Computed values

KIn5Cl6 (space group C2/m) was studied in r2SCAN+rVV10, where its mean atomic volume equals 29.6 Å³/atom.
Within r2SCAN+U, Cs2Cr(NO3)5 (space group P3221) is found to have a mean atomic volume of 15.6 Å³/atom. In experiments on it, the volume is 15.23 Å³/atom (diffraction).
Within r2SCAN meta-GGA, LuPbH (space group P-6m2) is found to have a mean atomic volume of 18.7 Å³/atom.
Within r2SCAN meta-GGA, Y3Mg3Pt2Al (space group P-62m) is found to have a mean atomic volume of 22.0 Å³/atom.
YScZn2Sn2 (space group P63/mmc) was studied in r2SCAN meta-GGA, where its mean atomic volume equals 21.8 Å³/atom.
Within r2SCAN+U, Ra2La2MnW2O12 (space group R-3m) is found to have a mean atomic volume of 14.1 Å³/atom.
Within r2SCAN meta-GGA, hcp palladium is found to have a mean atomic volume of 15.0 Å³/atom. Measurements on Pd (Fm-3m) find a volume of 14.71 Å³/atom (diffraction).
Within r2SCAN+rVV10, SBT (space group Cmc21) is found to have a mean atomic volume of 16.3 Å³/atom. Experiment gives SrBi2Ta2O9 (Cmc21) a volume of 13.65 Å³/atom (diffraction).
Within r2SCAN meta-GGA, Ca4Pd3Ag (space group P4/mmm) is found to have a mean atomic volume of 22.4 Å³/atom.
KCaBeBr5 (space group C2/c) was studied in r2SCAN+rVV10, where its mean atomic volume equals 31.1 Å³/atom.
MgCuGa2 (space group R3m) was studied in r2SCAN meta-GGA, where its mean atomic volume equals 17.0 Å³/atom.
YTeO4F (space group C2/m) was studied in r2SCAN meta-GGA, where its mean atomic volume equals 16.1 Å³/atom.
TaNb2WSe8 (space group Imm2) was studied in r2SCAN+rVV10, where its mean atomic volume equals 21.8 Å³/atom.
A15 V3Ge (space group Pm-3n) was studied in r2SCAN meta-GGA, where its mean atomic volume equals 13.3 Å³/atom. In experiments on V3Ge (Pm-3n), the volume is 13.65 Å³/atom (diffraction).
CoPd2Au (space group R-3m) was studied in r2SCAN meta-GGA, where its mean atomic volume equals 14.8 Å³/atom.
Within r2SCAN meta-GGA, Ti3NbGa (space group P21/m) is found to have a mean atomic volume of 16.9 Å³/atom.
SrCuCmSe3 (space group Cmcm) was studied in r2SCAN+rVV10, where its mean atomic volume equals 24.8 Å³/atom.
Within r2SCAN meta-GGA, BaSrMg2F8 (space group I-4) is found to have a mean atomic volume of 15.3 Å³/atom.
Co2IrGa3 (space group P4/mmm) was studied in r2SCAN meta-GGA, where its mean atomic volume equals 12.4 Å³/atom.
UVSe3 (space group Pnma) was studied in r2SCAN meta-GGA, where its mean atomic volume equals 22.6 Å³/atom.
Sc5MnIr6 (space group Immm) was studied in r2SCAN meta-GGA, where its mean atomic volume equals 16.1 Å³/atom.
KLiZnP2O7 (space group Pmc21) was studied in r2SCAN meta-GGA, where its mean atomic volume equals 13.4 Å³/atom. As measured, KLiZnP2O7 (Pmc21) has a volume of 13.45 Å³/atom (diffraction).
Hf4MnPd (space group P4/mmm) was studied in r2SCAN meta-GGA, where its mean atomic volume equals 19.6 Å³/atom.
TaVGe (space group P4/nmm) was studied in r2SCAN meta-GGA, where its mean atomic volume equals 15.2 Å³/atom.